Computed values

DFT (r2SCAN) run on CsSc3ReRuSn (I4/mmm) finished: magnetic moment per atom = 0.0 Bohr magnetons per atom
G₀W₀@r²SCAN run on cubic BaSnO3 (Pm-3m) finished: theoretical Eg,dir − Eg (G0W0, no excitonic effects) = 0.46 eV
r²SCAN+rVV10 run on GaAl3Sb2As2 (P-4m2, #115) finished: volume per atom = 26 A^3/atom
RPBE run on Ba10Ga4O (I222), (211) surface (remark: relaxed again to a volume 13% larger than its try's) finished: Ead of N using RPBE = -1.00 eV
hybrid DFT (HSE06) run on Lu2Hf3Ta2O14 (C2/m) finished: theoretical minimum direct energy gap = 4.61 eV
DFT (PBEsol) run on Ti13Si3B20 (P-6m2, #187) finished: theoretical bandgap energy = 0.0 eV
r²SCAN+U run on Gd7Cu16MgO32 (P1, #1) finished: modulus of elasticity in shear = 65 GPa, Young's modulus = 172 GPa
DFT (r2SCAN) run on Sc3Hf4N8 (R-3m, #166) finished: volume per atom = 12 A^3/atom
r²SCAN+rVV10 run on RuSbS (P2_1/c, #14) finished: magnetic moment per atom = 0.0 Bohr magnetons per atom
DFT (r2SCAN) run on GeSiS4 (I-4, #82) finished: compression modulus = 27 GPa
hybrid DFT (HSE06) run on SrCa3N2F2 (P-4m2) finished: magnetic moment per atom = 0.0 Bohr magnetons per atom
r²SCAN+rVV10 run on La3BiN (Pm-3m) finished: volume per atom = 26 A^3/atom
G₀W₀@r²SCAN run on Mg3Sc6Hf2Te16 (P-3m1), start: r²SCAN finished: minimum over k of Ec(k) − Ev(k) in r2SCAN-based G0W0 = 1.59 eV, difference between the direct and fundamental band gaps (G0W0 from r2SCAN) = 0.05 eV
r²SCAN+rVV10 run on NiGaF7 (001) (P-1, #2) (remark: a learned potential puts a cut that couldn't be used 0.12 J/m² lower) finished: IE (semilocal DFT) = 10.76 eV, CBM depth below vacuum (semi-local functional) = 9.94 eV
r²SCAN+rVV10 run on La4YAu2Bi (C2/m, #12) finished: formation enthalpy = -0.8 eV/atom
DFT (r2SCAN) run on rock salt SnTe (Fm-3m, #225), interstitial hydrogen atom (remark: may include the filling of a band) finished: binding energy of a single interstitial H atom = -1.19 eV
hybrid DFT (HSE06) run on KHgF3 (R3c, #161) finished: theoretical bandgap energy = 2.8 eV
r²SCANh run on RuNbO4 (P2_1/c, #14) finished: theoretical bandgap energy = 1.0 eV
hybrid DFT (HSE06) run on SrO (P6_3/mmc, #194) finished: theoretical minimum direct energy gap = 4.88 eV, theoretical Eg (with SOC) = 4.76 eV, theoretical density = 5.02 g/cc, decomposition energy ΔEd (compound minus competing phases) = 33 meV atom⁻¹ [measured: SrO (Fm-3m): density 5.02 g/cm³; SrO (phase not stated): smallest direct gap 5.79 eV (2 K, at X), band gap 5.7 eV (indirect, approximate)]
DFT (r2SCAN) run on MnAs (0001) (P6_3/mmc, #194) finished: workfunction = 4.9 eV
r²SCAN+rVV10 run on Cd3BeTe4 (I-42m, #121) finished: modulus of elasticity in shear = 18 GPa, Young's modulus = 48 GPa
r²SCAN, against HSE06's band edges run on chalcopyrite CuAlS2 (I-42d), Ni on Cu's site finished: donor depth below Ec = 2.27 eV, acceptor level position above Ev = 2.29 eV, deepest defect level measured from the nearest band edge = 0.89 eV, E_peak of the acceptor emission = 2.08 eV, defect capture barrier Eb (classical) = 5.85 eV
r²SCAN+rVV10 run on BaLa9As8SeS (Pmmm, #47), temperature: 1300, phases: crystal finished: crystal volume V at T = 1300 K from ab initio MD = 30.81 A^3/atom
hybrid DFT (HSE06) run on BeSi4O9 (Aem2, #39) finished: electron complexity factor (HSE06) = 1, HSE06 electron effective mass along the lightest direction = 0.51 m0, HSE06 electron effective mass along the heaviest direction = 0.53 m0, smallest HSE06-calculated vertical energy difference between the electron band and the next band near the CB edge = 1.06 eV, assured electron Fermi-surface complexity factor Nv*K* at the HSE06 level = 1, assured electron DOS mass mde calculated with the HSE06 hybrid functional = 0.52 m0
DFT (r2SCAN) run on Ce2ZrO6 (P-3m1) finished: volume per atom = 13 A^3/atom
r²SCAN+rVV10 run on NbOBr3 (P-421m) finished: modulus of elasticity in shear = 11 GPa, Young's modulus = 28 GPa
r²SCAN+rVV10 run on CsScTeSe (P6_3mc, #186) finished: minimum site-exchange energy of two unlike atoms = 3.71 eV
DFT (r2SCAN) run on ScAuGe (P6_3mc, #186) finished: volume per atom = 19 A^3/atom [measured: volume 18.34 Å³/atom (diffraction)]
DFT (r2SCAN) run on LiTa4Os5 (C2/m, #12) finished: volume per atom = 15 A^3/atom
r²SCAN+rVV10 run on PrClF2 (P2_1/m, #11) (remark: 4f moments left out) finished: magnetic moment per atom = 0.0 Bohr magnetons per atom
a learned potential, on slabs that it relaxed and DFT didn't run on BaLa2ZnO5 (I4/mcm, #140), face: (0 0 1) finished: weighted surface energy ⟨γ⟩ from the Wulff construction (slabs optimised with an ML potential, not with DFT) = 1.20 J m-2, Wulff area fraction of the main facet family from slabs relaxed with a machine-learning potential but not with DFT = 27 %, equilibrium morphology flatness from MLFF-optimised slabs without DFT re-optimisation = 1.03, elongation of the Wulff construction from slabs optimized with a machine learning interatomic potential but not with DFT = 1, sphericity of the equilibrium crystal shape from slabs relaxed with a machine-learning potential rather than DFT = 0.96, proportion of the equilibrium habit covered by {001} faces, based on MLP-relaxed slabs without DFT re-relaxation = 0.00 %
DFT (r2SCAN) run on LaGa6 (P4/nbm), (211) surface finished: γ_surf = 0.9 J m-2